First-principles data

According to r2SCAN+D3(BJ), C6H10N22O4 (space group P-1) (at 3 GPa) (remark: without LO-TO splitting) has a highest Γ-point phonon frequency of 3561 cm⁻¹. Measurements on C6H10N22O4 (P-1) at ambient pressure find a highest zone-centre phonon of 3417 cm⁻¹ (infrared).